Compound	Space group	System	Method	Remark	Result	observed
Si2 Ti1 Zr1	-	(100) surface slab, around 8 Å in thickness, indices relative to the ordered structure's axes, outermost Ti exchanged for Ta	WC	-	work function 3.92 eV	-
Al3 N5 Sc1 Y1	Imm2	-	DFT-PBEsol	-	mean distance from Al to its 6 nearest neighbours 2.147 Å	-
Co1 Ir1	P4/mmm	-	optB88-vdW	-	longitudinal speed of sound in a polycrystal 5.421 km/s; transverse speed of sound in a polycrystal 3.068 km/s; elastic Debye temperature 435.7 K	-
C3 Ge1 Si3 Sn1	Cm	-	DFT (LDA)	-	density of states within about 0.4 eV of the Fermi level 0.090 states/eV per atom	-
Ga1 Mn6 N2 Zn1	Fm-3m	-	DFT-PBEsol	-	volume 10.4 Å³/atom	-
C3 Cd2 Mg1 N6	C2/m	-	rVV10	-	calculated band gap 2.32 eV	-
CdMg4Te5	Cm	-	PET-OMat-S (machine-learned potential)	-	volume 34.9 Å³/atom	-
monoclinic LiYO$_2$	P2$_1$/c	(010) face, d$_{slab}$ = 12.2 Å	DFT-PBEsol	-	ionization energy 4.57 eV	-
Al3 As4 Ga3 Sb2	Cm	-	PET-OMat-S (machine-learned potential)	-	longitudinal speed of sound in a polycrystal 4.799 km/s; transverse speed of sound in a polycrystal 2.797 km/s; elastic Debye temperature 313.1 K	-
wurtzite aluminum arsenide	P6$_3$mc	-	PET-OMat-S (machine-learned potential)	-	elastic constant C44 34.45 GPa	-
Mo1 Si4 Ti1	F222	(110) face, d$_{slab}$ = 8.2 Å	DFT-PBE	-	density of states within about 0.2 eV of the Fermi level 0.511 states/eV per atom	-
Cd2 Mg2 Se1 Te3	C2	gallium dopant on a cadmium site (Ga$_{\mathrm{Cd}}$), 1 out of 8	DFT (r2SCAN)	-	lattice constant a 14.27 Å; lattice constant b 6.389 Å; lattice constant c 6.390 Å; mean distance from the doped site to its 4 nearest neighbours 2.770 Å; change in volume per atom -0.081 %	-
Ge1 Si5 Sn2	R3m	neutral antisite tin on the germanium sublattice (Sn$_{\mathrm{Ge}}$), 32-atom cell, μ$_i$ = μ$_i$(pure element)	DFT-PBE	doubtful: it includes the strain energy of another functional's geometry	defect formation energy 0.52 eV	-
nickel disilicide	Fm-3m	(111) face, d$_{slab}$ = 12.4 Å	DFT (r2SCAN)	-	density of states at the Fermi level 0.295 states/eV per atom	-
InGaSeTe	R3m	Si substituting for Ga, 25% Si	PBE+D3(BJ)	-	calculated gap between filled and empty levels 0.000 eV; calculated widest gap near the Fermi level 0.205 eV	-
hafnium titanate	P2$_1$/m	(010) face, d$_{slab}$ = 5.8 Å	HSEsol	-	calculated band gap 5.76 eV	HfTiO4 (orthorhombic, Pbcn): optical gap = 3.42 eV (film, annealed, indirect allowed transition, XPS Hf:Ti 0.38:0.62, optical absorption)
As1 Bi1 F10	P4/m	-	PBE+D3	doubtful: it includes the strain energy of another functional's geometry	energy of formation -1.86 eV/atom	-
B1 Nb1 Si2	R3m	-	DFT-PBE	doubtful: it includes the strain energy of another functional's geometry	energy of formation 0.09 eV/atom	-
In	I4/mmm	Cd substituting for In, 1 in 27	DFT-PBEsol	-	substitution energy 0.13 eV	-
Al1 Ga1 P1 Sb1	Cm	neutral antisite phosphorus on the antimony sublattice (P$_{\mathrm{Sb}}$), -1.5% biaxial strain in the (10-10) plane of the ordered structure, 36-atom supercell	HSE06@PBE	-	calculated widest gap near the Fermi level 0.969 eV; calculated gap between filled and empty levels 0.969 eV	-
Ge1 O4 Si1	Cmmm	(010) face, d$_{slab}$ = 9.3 Å	HSE06@PBE	-	electron affinity 5.30 eV	-
Bi2 O1 Se2	P4/nmm	(100) face, d$_{slab}$ = 6.1 Å	DFT-PBEsol	-	mean distance to the nearest neighbour 2.562 Å; distance between the film's outermost nuclei 4.088 Å; shortest distance between two atoms 2.122 Å	-
Pt1 Se1 Te1	P3m1	-	DFT-PBE	-	lattice constant a 3.949 Å; lattice constant c 5.184 Å; density 9.529 g/cm³; mean distance to the nearest neighbour 2.627 Å; shortest distance between two atoms 2.606 Å	-
MoSi2-type Au$_2$Al	I4/mmm	-	DFT-PBEsol	-	lattice constant a 3.323 Å; lattice constant c 8.764 Å; density 14.44 g/cm³; mean distance to the nearest neighbour 2.722 Å; shortest distance between two atoms 2.722 Å	-
B6P	R-3m	neutral B vacancy (next to 6 B), 28-atom cell	DFT (r2SCAN)	-	mean outward shift of the defect site's first shell of neighbours 0.040 Å; largest shift of a host atom 0.258 Å	-
Mo1 N2 Zr1	P-6m2	oxygen dopant on a nitrogen site (O$_{\mathrm{N}}$), 1 out of 18	DFT-PBE	-	density of states within about 0.4 eV of the Fermi level 0.526 states/eV per atom	-
Cu3Au-type Ni$_3$In	-	(111) face, d$_{slab}$ = 6.5 Å	RPBE	doubtful: it includes the strain energy of another functional's geometry	surface energy 1.28 J/m2	-
fcc Ca	Fm-3m	(110) surface, 7.8 Å film	DFT-PBE	-	density of states within about 0.2 eV of the Fermi level 1.360 states/eV per atom	-
stannic oxide	I-4	(100) face, d$_{slab}$ = 10.0 Å	HSE06@PBE	-	calculated smallest direct gap 3.391 eV	bulk SnO2 (P42/mnm): band gap = 3.6 eV (300 K, optical)
L12 LaPd$_3$	-	-	optB88-vdW	-	energy of formation -0.80 eV/atom	-
As1 Br1 Zr1	P3m1	-	PBE+D3(BJ)	-	mean electron mass 0.81 m_e	-
Cd2 Hg1 S1 Te2	Imm2	(010) face, d$_{slab}$ = 6.7 Å	HSE06@PBE	-	calculated smallest direct gap 1.467 eV	-